formula	space group	case	functional	remark	electron affinity [eV]	experimental value
AgTlSe	Pnma	(010) surface, 6.9 Å thick layer	DFT-r2SCAN	-	3.74	-
ScTlSe₂	R3̄m	(112̄0) surface, 7.8 Å thick layer	HSEsol	-	3.34	-
Nowotny–Juza LiMgAs	-	(110) surface, 8.8 Å thick layer	DFT-r2SCAN	-	2.72	-
HfTiO4	P21/m	(010) surface, 5.8 Å film	PBEsol+U	-	3.17	-
GaAlSb₂	R3m	(112̄0) surface, 11.0 Å thick layer	PBEsol+D3	-	4.00	-
BiSb3Se2Te4	Pm	sheet, 1 layer	PBE+D3(BJ)	doubtful	4.10	-
Cd2SnO4	Pbam	(010) surface, 14.9 Å film	DFT (LDA)	-	5.82	-
Zn₃SeTe₂	Imm2	(100) surface, 4.2 Å thick layer	HSE06@PBE	-	2.74	-
Ga₂TeSe	R3m	2D form, 3-layer-thick film	PBEsol+D3(BJ)+SOC	doubtful	4.78	-
TiS₃	-	2D form	DFT (LDA)	-	5.38	-
CsLaCdN₂	Cmc2₁	(100) surface, 7.4 Å thick layer	PBE+D4	-	2.18	-
zinc-blende CdS	F4̄3m	(110) surface, 8.3 Å thick layer	DFT-PBE	-	4.37	CdS (P63mc): electron affinity 4.8 eV (single crystal, photoemission)
rock-salt MgO	-	(001) surface, 10.4 Å thick layer	DFT-r2SCAN	-	1.08	MgO (Fm-3m): electron affinity 1 eV
Zr₂N₂ClBr	R3m	2D form, 1L	DFT-HSE06	doubtful	4.47	-
ZrPtS2Se2	Pm	sheet, 2 layers	PBE0@PBE	doubtful	4.41	-
CdCl₂	R3̄m	2D form, 5-layer-thick film	r2SCAN+D3(BJ)	-	4.05	-
CdHgZn₂S₄	P3m1	(112̄0) surface, 7.9 Å thick layer	HSE06@PBE	-	3.86	-
BaZnO2	P3121	(10-10) surface, 17.0 Å film	DFT (LDA)	-	2.57	-
Li2MgZrO4	I-4m2	(100) surface, 10.5 Å film	r2SCAN+D3(BJ)-ATM	-	1.84	-
Bi₂Sb₂Te₅Se	-	2D form	DFT-r2SCAN	doubtful	4.25	-
Bi₂OS₂	P4/nmm	2D form, 2-layer-thick film	optB86b-vdW	doubtful: the k-points may have missed a band edge, or a crossing of bands	4.48	-
roquesite (CuInS₂)	-	(110) surface, 3.9 Å thick layer	DFT-PBE	-	3.96	CuInS2 (chalcopyrite, I-42d): electron affinity 4.04 eV
PbO	Pmn2₁	2D form, 2-layer-thick film	HSE06@PBE	-	2.52	-
Ge3Sn	R3m	(11-20) surface, 8.5 Å film, hydrogen-capped	optB86b-vdW	-	4.03	-